First-principles data

optB88-vdW predicts that KLaO6Sn2 [I-42m] (remark: doubtful: it includes the strain energy of another functional's geometry) has a formation energy of -2.37 eV/atom.

r2SCAN predicts that AgAu5Co [R3m] (antiferromagnetic order between adjacent (0001) planes) (remark: doubtful) has an energy relative to the ferromagnetic start of 43.04 meV per Co atom.

PET-OMAD-S (machine-learned potential) gives Mo4Se3 [R-3m] a lowest optical phonon at the zone centre (negative if imaginary) of -39.46 cm⁻¹.

PBEsol predicts that H6PdRb2 [Fm-3m] has a formation energy of -0.29 eV/atom.

LDA predicts that GeH4 [C2/c] (at 2 GPa) has a volume of 9.3 Å³/atom.

HSE06 gives F3O3Tl3W [R3] (at p = 4 GPa) a volume of 17.4 Å³/atom.

r2SCAN gives CoNb8 [Fmmm] (at p = 4 GPa) a density of states within about 0.2 eV of the Fermi level of 0.975 states/eV per atom, a spin polarisation near the Fermi level of 5.17 % and a largest spin moment on one atom of 1.406 μB.

LDA predicts that N2O6SbSr4Ta [Amm2] has a computed band gap of 2.61 eV.

r2SCAN predicts that AgMg4Pd2Rh [R-3m] (under biaxial strain of +2% in the (0001) plane) has a lattice constant a of 4.569 Å, a lattice constant c of 21.71 Å, a density of 6.610 g/cm³, a mean distance to the nearest neighbour of 2.667 Å, a shortest distance from Ag to its first shell of neighbours of 2.802 Å and a longest distance from Ag to its first shell of neighbours of 3.177 Å.

MACE-MPA-0 (machine-learned potential) predicts that AgCuFePt [I-4m2] has an elastic constant C44 of 90.47 GPa, a Poisson's ratio (Hill average) of 0.338, a longitudinal speed of sound in a polycrystal of 4.401 km/s, a transverse speed of sound in a polycrystal of 2.178 km/s and an elastic Debye temperature of 299.0 K.

HSE06 predicts that Ba2F6Mg [I4/mmm] (sheared by +1.5% between the [001] and [100] axes) has a computed band gap of 9.08 eV.

PBEsol predicts that Cu3F7Fe [Cmmm] has a formation energy of -1.44 eV/atom.

r2SCAN predicts that BaAuZn2Ge [I4mm] has a density of states within about 0.2 eV of the Fermi level of 0.333 states/eV per atom, a shear modulus (Hill average) of 30.83 GPa, a Young's modulus (Hill average) of 79.92 GPa, an elastic constant C11 of 115.9 GPa, an elastic constant C12 of 27.58 GPa and an elastic constant C13 of 53.03 GPa.

r2SCAN predicts that HfVNi4Si4 [Cmmm] (remark: doubtful: a missing or small moment may come from starting with too little spin, or none) has a formation energy of -0.56 eV/atom.

MS1 predicts that H6Li3Ni [C2/m] has a density of states within about 0.2 eV of the Fermi level of 0.178 states/eV per atom.

LDA gives CSe2 [Pa-3] (at p = 2 GPa) a computed band gap of 1.80 eV.

WC gives Pd3Rh2 [R-3m] (uniaxial [1-100] strain of +0.8%) a density of states within about 0.2 eV of the Fermi level of 1.703 states/eV per atom.

SCAN gives GeO3Ti [P4mm] (at p = 16 GPa) a computed band gap of 1.83 eV.

r2SCAN gives Sr2Pd3CuBi4 [P-4m2] (-1.6% uniaxial strain along [100]) (remark: doubtful) an energy relative to the unstrained cell of 0.223 meV/atom.

In experiments on AsY (Fm-3m), the volume is 24.21 Å³/atom (diffraction). MACE-MPA-0 (machine-learned potential) predicts that rock-salt AsY has a volume of 24.9 Å³/atom.

vdW-DF3-opt2 gives Ag4Mg5Tl [P4/mmm] (under biaxial strain of +3% in the (001) plane) a density of states within about 0.2 eV of the Fermi level of 0.318 states/eV per atom.

PET-OMat-S (machine-learned potential) gives RhNi2Sn [P4/mmm] an elastic constant C44 of 89.84 GPa, a Poisson's ratio (Hill average) of 0.326, a longitudinal speed of sound in a polycrystal of 5.103 km/s, a transverse speed of sound in a polycrystal of 2.592 km/s and an elastic Debye temperature of 359.9 K.

HSE12s predicts that Au3Ba2Ga4Pd [P-4m2] has a computed band gap of 0.00 eV.

HSE06+D3 predicts that C2I4O2Pt2 [C2/c] (at p = 4 GPa) has a computed smallest direct gap of 2.381 eV.